Compound & Symmetry & Case & Functional & Remark & Result & experiment \\
\hline
ScYAl$_4$N$_6$ & Cm, No. 8 & - & DFT (PBE) & - & hole effective mass (harmonic mean over directions) 1.490 mₑ & - \\
Fe8Co7Ni & P4/mmm & at 3 GPa & DFT (PBE) & doubtful & magnetization M 2.2 μ_B/atom & - \\
vacancy-ordered double perovskite rubidium hexabromostannate & - & (110) biaxial strain, ε = -1.5% & DFT (LDA) & - & ΔE vs. the undeformed cell 2.057 meV per atom; mean in-plane stress σ$_∥$ (positive = tensile) -0.748 GPa & - \\
AgAuAl & R3m, No. 160 & - & EAM (force field) & doubtful: it relaxed to a cell whose proportions differ from the given one's by over 8% & lowest ω$_{opt}$(Γ) (< 0 if imaginary) 49.31 cm^-1 & - \\
rock-salt cadmium oxide & - & - & r2SCAN+D3(BJ) & - & mean atomic volume 13 Å³/atom & volume 12.95 Å³/atom (diffraction) \\
WSSe & - & two-dimensional structure & SCAN & doubtful & ionization potential 6.0 eV & - \\
Li$_2$Ag$_3$ & I4/mmm, No. 139 & - & DFT (PBEsol) & - & theoretical electronic band gap 0.0 eV & - \\
SnTi$_3$O$_8$ & P$\bar{4}$, No. 81 & - & r2SCANh & - & theoretical electronic band gap 5.0 eV & - \\
rhombohedral barium titanate & R3m, No. 160 & +1.6% (10$\bar{1}$0) biaxial strain, out-of-plane dimension fixed & CHGNet 0.3.0+D3(BJ) (machine-learned potential) & - & ΔE vs. the undeformed cell 5.295 meV per atom; mean in-plane stress σ$_∥$ (positive = tensile) 3.483 GPa & - \\
Na$_4$CaCS & P$\bar{6}$m2, No. 187 & - & TPSS & doubtful & D(E) averaged from about 0.2 eV below to about 0.2 eV above E$_F$ 0.113 states/eV per atom & - \\
TiSi$_3$O$_8$ & P3m1, No. 156 & uniaxial strain ∥ [1$\bar{1}$00]: +1.2% & DFT (PBEsol) & - & a 5.422 Å; c 8.952 Å; D$_{calc}$ 1.911 g/cm^3; average nearest-neighbor distance 1.631 Å; distance from titanium to the closest atom in its first coordination shell 1.770 Å; longest Ti bond length in the first coordination shell 1.810 Å & - \\
Hf3ZrO8 & Amm2 & - & SevenNet-0+D3(BJ) (machine-learned potential) & - & mean atomic volume 11 Å³/atom & - \\
TlGaPAs & P3m1, No. 156 & uniaxial strain ∥ [0001]: -2% & DFT (PBEsol) & - & mean atomic volume 25 Å³/atom & - \\
MoAl$_2$ & P4/mmm, No. 123 & - & DFT (PBE) & - & mean atomic volume 19 Å³/atom & - \\
LaYAl$_2$O$_6$ & I$\bar{4}$2m, No. 121 & uniaxial strain ∥ [001]: +0.5% & DFT (PBEsol) & - & mean atomic volume 10 Å³/atom & - \\
CoNi$_2$Si$_6$ & I4/mmm, No. 139 & - & DFT (LDA) & - & D(E) averaged from about 0.2 eV below to about 0.2 eV above E$_F$ 0.171 states/eV per atom & - \\